First-principles data

r2SCAN+D3(BJ) gives gamma-InSe (2 GPa) (remark: without LO-TO splitting) a top zone-centre optical mode of 238 cm⁻¹. In experiments on InSe (gamma (layered), R3m) at ambient pressure, the highest zone-centre phonon is 227 cm⁻¹ (Raman).